Simulation summary

TPSS predicts that ordered Ge<sub>1.5</sub>Si<sub>1.5</sub>N<sub>4</sub> in Pm, monoclinic has a computed largest energy gap near the Fermi level of 3.372 eV and a computed E<sub>LUMO</sub> − E<sub>HOMO</sub> of 3.372 eV.
PBE gives a (100) slab of NbMo in Cmmm, orthorhombic (9.7 Å film) a surface energy σ of 3.07 J/m^2.
PBE predicts that lead incorporated on the thallium sublattice in Li<sub>3</sub>TlTe<sub>3</sub> in Pm-3m, cubic (1 in 8) has a lattice constant a of 6.032 angstrom, a mean dopant-site bond length (CN = 6) of 3.038 angstrom and a volume change per atom of 0.427 %.
PBEsol predicts that germanium incorporated on the boron sublattice in a sheet of BN (1 in 16) has a substitution energy E<sub>sub</sub> of 4.74 eV.
PBE predicts that aluminum incorporated on the cobalt sublattice in CoGa<sub>2</sub>O<sub>4</sub> in I4<sub>1</sub>/amd, tetragonal (1 in 4) has a lattice constant a of 5.954 angstrom, a lattice parameter c of 8.480 angstrom, a mean dopant-site bond length (CN = 4) of 1.840 angstrom and a volume change per atom of -0.280 %.
HSE06 predicts that a (10-10) slab of Al<sub>2</sub>InGa<sub>3</sub>Sb<sub>6</sub> in P31m, trigonal (6.6 Å film) has an electron affinity (EA) of 4.34 eV.
PBE predicts that a neutral H interstitial in PdTaNbS6 in Cm (27-atom cell, from the pure elements) (remark: doubtful: it includes the strain energy of another functional's geometry) has an E<sub>f</sub> of 0.11 eV.
r2SCAN predicts that a sheet of Si4H (with Cl for the outermost H) has an electron affinity (EA) of 4.83 eV.
r2SCAN predicts that a (11-20) slab of Ru<sub>2</sub>N in R-3m, rhombohedral (5.5 Å film) (remark: doubtful: it includes the strain energy of another functional's geometry) has a surface energy σ of 1.04 J/m^2.
AM05 gives Cd2ZnHgSe4 in Pc (remark: doubtful: it includes the strain energy of another functional's geometry) an enthalpy of mixing ΔH<sub>mix</sub> from the Pmn21 end members CdHgSe<sub>2</sub> and CdZnSe<sub>2</sub> of 6.044 meV atom⁻¹.
PBEsol predicts that magnesium incorporated on the silver sublattice (next to 9 Ag, 1 Bi, 3 Sb and 1 Sr) in SrAg<sub>4</sub>SbBi in R3m, rhombohedral (1 in 16) has a substitution energy E<sub>sub</sub> of -0.61 eV.
PBE0 predicts that Zn<sub>3</sub>In<sub>2</sub>S<sub>6</sub> in P3m1, trigonal has a computed largest energy gap near the Fermi level of 1.522 eV and a computed E<sub>LUMO</sub> − E<sub>HOMO</sub> of 1.522 eV. As measured, Zn3In2S6 (P3m1) has a band gap of 2.8 eV (optical absorption).